| compound | symmetry | system | functional | remark | result | observed |
|---|---|---|---|---|---|---|
| K2CuNbS4 | Fddd | based on the r²SCAN-rVV10 crystal structure | HISS | - | theoretical Eg (direct) 3.56 eV | - |
| BiVO2(SeO3)2 | P21/c | - | r2SCANh | - | lattice parameter a 6.818 Å; cell parameter along the b axis 7.115 Å; lattice parameter c 27.277 Å; β angle 90.18 ° | - |
| ZnB12O14(OH)10 | P21/c | - | r²SCAN | - | energy of cohesion 5.59 eV/atom | - |
| CeIr2 | Fd-3m | - | HSE06 | - | net spin moment 0.3 μB per atom | - |
| Na3WO4Cl | P4/nmm | r2SCAN-optimized structure | G₀W₀@r2SCAN | - | theoretical E_gap 7.7 eV | - |
| Co3Sn2S2 | R-3m | - | vdW-DF2 | - | net spin moment 0.1 μB per atom | saturation moment per atom = 0.1412 μB (single crystal, 50 K, saturation magnetisation from M-H loop) |
| B4C | Cm | - | PBE+D3 | - | isotropic shear modulus 202 GPa; aggregate Young's modulus 474 GPa; Poisson's ratio of a randomly oriented polycrystal 0.175 | B4C (R-3m): shear modulus = 187 GPa (ceramic), Poisson's ratio = 0.184 (polycrystal, 295 K, ultrasonic pulse-echo overlap); B4C (rhombohedral, R-3m): Young's modulus = 450 GPa (293 K) |
| Ag | - | - | vdW-DF2 | - | isotropic shear modulus 15.4 GPa; aggregate Young's modulus 42.6 GPa; Poisson's ratio of a randomly oriented polycrystal 0.385; elastic tensor component C11 73.3 GPa; elastic tensor component C12 56.1 GPa; elastic tensor component C13 56.1 GPa | shear modulus = 30.3 GPa (293 K, isotropic aggregate), Young's modulus = 82.7 GPa (293 K, isotropic aggregate), Poisson's ratio = 0.367 (isotropic), C11 = 122 GPa (cubic, 298 K), C12 = 93.4 GPa (A1, single crystal, 298 K, adiabatic) |
| Ba2BiInSe5 | Cmc21 | based on the r²SCAN-rVV10 crystal structure | G₀W₀@r2SCAN, plus r2SCAN's shift by spin-orbit coupling | - | theoretical Eg (direct) 2.23 eV | - |
| AuTeI | P21/c | - | OFR2 | - | atomic volume 33 Å³ per atom | volume = 32.36 Å³/atom (diffraction) |
| alpha-MoSi2 | I4/mmm | - | LDA | - | lattice parameter a 3.174 Å; lattice parameter c 7.777 Å | a = 3.19, c = 7.83 Å (C11b) |
| orthorhombic ZnSb | Pbca | - | GGA-PBEsol | - | K0 57 GPa | bulk modulus = 54.8 GPa (roughly, at 300 K, from ultrasonic elastic constants) |
| BaAl4Se7 | Pc | - | GGA-PBEsol | - | atomic volume 26 Å³ per atom | volume = 25.32 Å³/atom (93 K, diffraction) |
| Sr2CuO2Cl2 | I4/mmm | - | B3LYP | - | high-frequency dielectric constant ε∞ 3.80 | electronic permittivity = 3.8 (quoted experimental value) |
| Ni3Sn-type Mg0.75Cd0.25 | - | - | RPBE | - | lattice parameter a 6.421 Å; lattice parameter c 5.108 Å | a = 6.306, c = 5.08 Å (DO19) |
| Cr | Im-3m | - | r2SCAN0 | - | T_Debye 547 K | Debye temperature = 630 K (low-temperature value) |
| ZrSe3 | P21/m | based on the r²SCAN-rVV10 crystal structure | r2SCAN+rVV10 with independent particles and G0W0's gap | - | high-frequency dielectric constant ε∞ 9.23 | - |
| orthorhombic LaGaO3 | - | - | r2SCAN0 | - | elastic tensor component C33 363 GPa; elastic tensor component C44 115 GPa; elastic tensor component C66 98.2 GPa | - |
| Na2SiO3 | Cmc21 | - | PET-MAD (a learned potential that was trained on r2SCAN), at its own relaxed structure and not DFT's | - | heat of formation -2.6 eV/atom | formation enthalpy = -1518 kJ/mol, or -2.6222 eV/atom (298 K) |
| Li2In2GeSe6 | Cc | based on the r²SCAN-rVV10 crystal structure | mTASK | - | theoretical E_gap 2.5 eV | band gap = 2.3 eV (powder) |
| cubic BAs | F-43m | - | GGA-PBEsol | - | heat of formation 0.0 eV/atom | - |
| NaCl-type RbBr | - | - | r²SCAN | of the electrons alone, at long wavelengths | optical index n 1.55; birefringence 0.000 | refractive index = 1.5646 (rock-salt, at 486 nm) |
| rock-salt NaBr | Fm-3m | - | rVV10 | - | elastic tensor component C33 50.1 GPa; elastic tensor component C44 9.8 GPa; elastic tensor component C66 9.8 GPa | C44 = 10.15 GPa (NaCl type, single crystal, 298 K, adiabatic) |
| Pd | - | - | r2SCAN+D3 | - | isotropic shear modulus 62.9 GPa; aggregate Young's modulus 170 GPa; Poisson's ratio of a randomly oriented polycrystal 0.356; elastic tensor component C11 251 GPa; elastic tensor component C12 170 GPa; elastic tensor component C13 170 GPa | shear modulus = 44.1 GPa (polycrystal, 293 K), Young's modulus = 117 GPa (fcc), Poisson's ratio = 0.39 (fcc), C11 = 221 GPa (fcc, single crystal), C12 = 176.1 GPa (0 K, low-temperature limit) |
| CsTbCdSe3 | Cmcm | - | optB86b-vdW | - | atomic volume 31 Å³ per atom | volume = 31.23 Å³/atom (153 K, diffraction) |
| spinel ZnGa2O4 | - | based on the r²SCAN-rVV10 crystal structure | r²SCAN | - | high-frequency dielectric constant ε∞ 3.83 | electronic permittivity = 3.78 (single crystal, infrared ellipsometry) |
| cubic NiO | - | - | HSEsol | - | T_Debye 645 K | Debye temperature = 595 K (NaCl-type, T -> 0 K) |
| NdGaO3 | Pnma | - | PBE0 | 4f levels left out | theoretical E_gap 6.3 eV | band gap = 3.8 eV (single crystal) |
| Na3VB6O13 | P212121 | - | GGA-PBEsol | - | heat of formation -2.4 eV/atom | - |
| aragonite (CaCO3) | - | - | PBE+D3 | - | high-frequency dielectric constant ε∞ 2.90 | CaCO3 (calcite, R-3c): electronic permittivity = 2.182 (along c, extrapolated from visible refractive index, refractive index dispersion) |
| klockmannite CuSe | P63/mmc | - | rev-vdW-DF2 | - | atomic volume 20 Å³ per atom | volume = 19.31 Å³/atom (diffraction) |
| catangasite (Ca3Ga3TaSi2O14) | - | - | vdW-DF2 | - | heat of formation -2.9 eV/atom | - |